| compound | space group | system | observed | functional | result |
|---|---|---|---|---|---|
| TiRh₂Ge₂ | I4/mmm | under biaxial strain of +1% in the (001) plane | - | r2SCAN meta-GGA | unit-cell parameter a 3.986 angstrom; c lattice constant 10.11 angstrom; volumetric mass density 8.249 g/cm³; mean NN distance 2.516 angstrom; min. Ti–1NN distance 3.055 angstrom; first-shell Ti bond distance (max.) 3.218 angstrom |
| double perovskite Ba₂ScTaO₆ | - | - | band gap = 4.66 eV (powder, diffuse reflectance) | WC | theoretical bandgap energy 3.00 eV |